First-principles data

When Ge3HfSn2O9 in P4mm (constrained to the Ge3HfTi2O9 lattice) is calculated with HSE06, the calculated Eg (direct) is 3.906 eV. When LiH2N in I-4 is calculated with PBE+D3(BJ), the volume per atom is 7.4 Å3/atom. When it is measured, the volume is 8.13 Å³/atom (diffraction). We ran Stillinger-Weber (force field) on Hg2STe in P-4m2 (-1% biaxial strain in the (001) plane) and found that its ΔE vs. the undeformed cell is 0.866 meV per atom and its mean in-plane stress σ∥ (positive = tensile) is -0.471 GPa. When NiSi in F-43m (under 12 GPa) is calculated with PBE, the D(E) averaged from about 0.2 eV below to about 0.2 eV above EF is 0.438 states/eV per atom and the average Fermi velocity is 9.028 10⁵ m/s. We ran r2SCAN on K3MgMn2F9 in P4/mmm and found that its highest spin magnetic moment among all atomic sites is 4.620 μ_B. When GaAl2B3N6 in Cm is calculated with SevenNet-0+D3(BJ) (machine-learned potential), the E_f is -0.96 eV per atom. We ran GW (G₀W₀@PBE) on tetragonal KNbO3 ((001) plane strained biaxially by +2.25%, remaining dimensions unchanged) and found that its calculated energy band gap is 2.52 eV. We ran MACE-MPA-0+D3(BJ) (machine-learned potential) on Hf2SSe3 in P3m1 ((0001) plane strained biaxially by -1.5%, remaining dimensions unchanged) and found that its ΔE vs. the undeformed cell is 4.794 meV per atom and its mean in-plane stress σ∥ (positive = tensile) is -2.278 GPa.